Computed values

When GaAlO$_{3}$ (R3m) is calculated with SCAN, the atomic volume is 9 Å³ per atom.

We ran r²SCAN+D4+SOC on Fr$_{2}$ZnCdAs$_{2}$ (P$\bar{6}$m2) and found that its atomic volume is 34 Å³ per atom.

When ZrS (P4/nmm) (-2% strain applied along the [100] axis) is calculated with vdW-DF3-opt1, the atomic volume is 18 Å³ per atom. Experimentally, unstrained ZrS (P4/nmm) has a volume of 19.88 Å³/atom (diffraction).

When Ru2Ir3Co (Amm2) (+1% uniaxial strain along [100]) is calculated with PBEsol, the atomic volume is 13 Å³ per atom.

When CO2 (R-3c) (at 2 GPa) is calculated with HSE06+D3, the atomic volume is 13 Å³ per atom. Experimentally, CO2 (Pa-3) at ambient pressure has a volume of 14.82 Å³/atom (150 K, diffraction).

When 1T-TiTe$_{2}$ (P$\bar{3}$m1) is calculated with rev-vdW-DF2, the atomic volume is 26 Å³ per atom. In experiments on it, the volume is 26.76 Å³/atom (diffraction).

When karrooite (MgTi2O5) (Cmcm) (-0.8% biaxial strain in the (010) plane) is calculated with r2SCAN, the atomic volume is 11 Å³ per atom. In experiments on unstrained MgTi2O5 (Cmcm), the volume is 11.37 Å³/atom (diffraction).

We ran HSE06 on Nb2CoZn (P4/mmm) and found that its atomic volume is 15 Å³ per atom.

We ran r2SCAN on YLuSc$_{2}$O$_{6}$ (P$\bar{3}$m1) and found that its atomic volume is 13 Å³ per atom.

When ordered Hf$_{0.5}$Ti$_{0.5}$Rh$_{3}$ (P4/mmm) (under biaxial strain of -1.2% in the (001) plane) is calculated with r2SCAN, the atomic volume is 14 Å³ per atom.

We ran r2SCAN on infinite-layer YNiO$_{2}$ (remark: doubtful) and found that its atomic volume is 12 Å³ per atom.

When ordered Ge$_{0.875}$Si$_{0.125}$ (Cm) (+1.5% strain applied along the [100] axis) is calculated with GFN1-xTB (tight binding), the atomic volume is 24 Å³ per atom.

When NbMo$_{3}$Se$_{7}$Te (P3m1) (under biaxial strain of +2% in the (0001) plane) is calculated with rev-vdW-DF2, the atomic volume is 22 Å³ per atom.

When Ni$_{3}$AuAl$_{2}$ (P6/mmm) is calculated with PET-OMat-S (machine-learned potential), the atomic volume is 15 Å³ per atom.

When LaCo$_{2}$SiN (Cmcm) is calculated with r2SCAN, the atomic volume is 14 Å³ per atom.

When Ba$_{3}$MgTa$_{2}$O$_{9}$ (P$\bar{3}$m1) (9 GPa) is calculated with AM05, the atomic volume is 13 Å³ per atom. Experimentally, Ba3MgTa2O9 (P-3m1) at ambient pressure has a volume of 13.65 Å³/atom (diffraction).

When As$_{2}$O$_{3}$ (P2$_{1}$/m) is calculated with r²SCAN+D3(BJ), the atomic volume is 16 Å³ per atom. Experimentally, As2O3 (P21/c) has a volume of 16.56 Å³/atom (diffraction).

When Nb3Mo13 (Amm2) is calculated with CHGNet 0.3.0 (machine-learned potential), the atomic volume is 16 Å³ per atom.

When Rb$_{2}$CdGeSe$_{4}$ (C2) is calculated with PBEsol, the atomic volume is 32 Å³ per atom.

When ZrRhAl$_{5}$ (P4/mmm) (under biaxial strain of -0.8% in the (100) plane) is calculated with vdW-DF3-opt2, the atomic volume is 17 Å³ per atom.

We ran HSE06 on Li2InGaSe2Te2 (Aem2) and found that its atomic volume is 28 Å³ per atom.

We ran r2SCAN on rock-salt YS (Fm$\bar{3}$m) and found that its atomic volume is 21 Å³ per atom. In the lab, it shows a volume of 20.65 Å³/atom (diffraction).

We ran r2SCAN on MoIr (Pm$\bar{3}$m) and found that its atomic volume is 15 Å³ per atom. Experimentally, MoIr (Pmma) has a volume of 14.64 Å³/atom (diffraction).

We ran r2SCAN on BaSr$_{2}$CaS$_{4}$ (Cmmm) (under biaxial strain of -3% in the (001) plane) and found that its atomic volume is 27 Å³ per atom.

When Ba3HfTi2O9 (Amm2) is calculated with PET-OMat-S (machine-learned potential), the atomic volume is 14 Å³ per atom.

When Au$_{8}$Mg$_{3}$ (C2/m) is calculated with r2SCAN, the atomic volume is 17 Å³ per atom.

We ran MACE-MPA-0 (machine-learned potential) on RbCoGaF$_{6}$ (P$\bar{3}$1m) and found that its atomic volume is 18 Å³ per atom.

We ran PET-OMAD-S (machine-learned potential) on NiTi (P-3) and found that its atomic volume is 13 Å³ per atom. Experiment gives it a volume of 13.66 Å³/atom (diffraction).

When MnRu$_{5}$Ga$_{4}$ (P4/mmm) is calculated with BEEF-vdW, the atomic volume is 14 Å³ per atom.

We ran HSE06 on Au4CuIn4 (I-42m) and found that its atomic volume is 21 Å³ per atom.

We ran HSE06+D3 on C$_{17}$H$_{22}$B$_{10}$ (P$\bar{1}$) and found that its atomic volume is 9 Å³ per atom. Experimentally, it has a volume of 9.63 Å³/atom (293 K, diffraction).

When Hf5Ir (C2/m) is calculated with r2SCAN, the atomic volume is 21 Å³ per atom.